DFT (r2SCAN) gives VCeO$_4$ in P2$_1$/m a calculated E$_{gap}$ of 0.06 eV. Experiment gives VCeO4 (I41/amd) a band gap of 1.8 eV (powder, diffuse reflectance).
DFT (r2SCAN) gives Sc4NbS8 in R-3m a calculated E$_{gap}$ of 0.00 eV.
r²SCAN+U gives CrBF$_6$ in P$\bar{1}$ a calculated E$_{gap}$ of 3.53 eV.
DFT (r2SCAN) gives Co$_3$B$_2$ in Cmmm a calculated E$_{gap}$ of 0.00 eV.
hybrid DFT (HSE06) gives keutschite (Cu$_2$AgAsS$_4$) a calculated E$_{gap}$ of 1.46 eV.
r²SCAN+U+rVV10 predicts that Na2VI4 in I41/amd has a calculated E$_{gap}$ of 2.79 eV.
r²SCAN+rVV10 gives ordered Mg$_{0.5}$Zn$_{0.5}$S in P2$_1$/c a calculated E$_{gap}$ of 3.31 eV.
DFT (r2SCAN) predicts that Fe$_5$Si in P$\bar{3}$m1 has a calculated E$_{gap}$ of 0.00 eV.